compound & symmetry & theory & result & experiment \\
\hline
orthorhombic Hf2NiLaN4 & Cmcm & DFT-HSE06 & calculated VBM–CBM gap 0.21 eV & - \\
Tl2MnZr2Se6 & C2/m & r²SCAN+rVV10 shifted to the HSE06 gap & zero-frequency electronic refractive index 3.10; ε∞ 9.62; optical constant n at 589 nm 3.44; static electronic birefringence 0.073; birefringence value (Δn) at λ = 589 nm 0.420; direct absorption edge (α = 1 μm⁻¹) 1.60 eV & - \\
cubic CoFe2V & F-43m & DFT-r2SCAN & mean V Bader volume 9.8 Å³; mean Fe Bader volume 12.2 Å³; mean Co Bader volume 12.9 Å³ & - \\
monoclinic AuRhBa5 & C2/c & DFT-r2SCAN & average volume per atom 49.0 Å^3/atom & - \\
monoclinic ordered Na0.5Li1.5PaTe3 & C2/m & r²SCAN+rVV10 & magnetization M 0.00 μB per atom & - \\
monoclinic WLa2O6 & C2/c & DFT-HSE06 & calculated VBM–CBM gap 4.40 eV & - \\
monoclinic SrCCl & C2/m & DFT-r2SCAN & average volume per atom 23.7 Å^3/atom & - \\
tetragonal MgGeN2 & I-42d & DFT-HSE06 & calculated VBM–CBM gap 3.96 eV & MgGeN2 (Pna21): band gap 4.28 eV (film, optical transmittance) \\
hexagonal In3PtCa2 & P63/mmc & DFT-r2SCAN & D(EF) with spin-orbit interaction 0.31 per eV per atom & - \\
hexagonal BeNaSb & P63/mmc & DFT-r2SCAN & energy offset between the first and second valence bands 0.00 eV & - \\
monoclinic C14H8N4S2 & P21/c & r²SCAN+rVV10 & distance to the convex hull 262 meV/atom; atomization energy per atom 5.32 eV/atom; ρ 1.67 g/cc & - \\
Pd5ZnIn4 & P4/mmm & DFT-r2SCAN & (ρλ)_max (worst transport axis) 12.7 ×10⁻¹⁶ Ω m² & - \\
Na3PtSb2 & Immm & r²SCAN+rVV10 & calculated Eg^SOC 0.00 eV & - \\
LaAg2Sn2 & C2/m & DFT-r2SCAN & zz component of the La electric-field-gradient tensor in its principal axis system 1.35 ×10²¹ V/m²; EFG asymmetry parameter η at the La site 0.12; La quadrupolar coupling constant CQ (absolute value) 6.71 MHz; highest La NQR frequency 1.44 MHz & - \\
tetragonal Ga3Co4Ge & P4/mmm & DFT-r2SCAN & average volume per atom 11.7 Å^3/atom & - \\
rhombohedral ScNaK2I6 & R3 & r²SCAN+rVV10 & E_f -1.52 eV/atom & - \\
triclinic Pt3Pd8Mg2 & P-1 & DFT-r2SCAN & average volume per atom 15.1 Å^3/atom & - \\
tetragonal ZrAsSe & P4/nmm & DFT-HSE06 & calculated VBM–CBM gap 0.00 eV & - \\
cubic NiCo4Hf & F-43m & DFT-r2SCAN & free-carrier plasma energy without interband screening 3.70 eV; position of the lowest plasmon resonance 10.03 eV; quasi-static Q_LSPR (−ε1/ε2) at 633 nm 0.09; solar absorptance αs (opaque) 35 %; visible transmittance T_vis at a film thickness of 10 nm 20 %; mean interband ε″ (800–2500 nm) 58 & - \\
VMoNi6 & Pmm2 & DFT-r2SCAN & per-atom electron population of the occupied V(3d) states 3.9; occupied V 3d band center relative to the Fermi level -2.54 eV; per-atom electron population of the occupied Mo(4d) states 5.4; occupied Mo 4d band center relative to the Fermi level -3.50 eV; per-atom electron population of the occupied Ni(3d) states 8.8; occupied Ni 3d band center relative to the Fermi level -2.34 eV & - \\
rhombohedral WTi4C4N & R-3m & DFT-r2SCAN & E_f -1.00 eV/atom & - \\
Y4Mg7Ge6 & C2/m & DFT-r2SCAN & 4d-projected local density of states at the Fermi level per eV per yttrium atom 0.82; 4s-projected local density of states at the Fermi level per eV per germanium atom 0.014; 4p-projected local density of states at the Fermi level per eV per germanium atom 0.14 & - \\
Y2FePt4Si3 & P-4m2 & DFT-r2SCAN & C11 243 GPa; C12 95.3 GPa; C13 143 GPa; C33 247 GPa; C44 66.8 GPa; C66 12.1 GPa & - \\
tetragonal Zn2Cu2Y & I4/mmm & DFT-r2SCAN & B/G ratio 3.32; longitudinal wave speed cL 4.43 km/s; transverse wave speed cT 2.05 km/s; mean sound velocity vm 2.31 km/s; ΘD 269 K; minimum phonon thermal conductivity 0.73 W/(m K) & - \\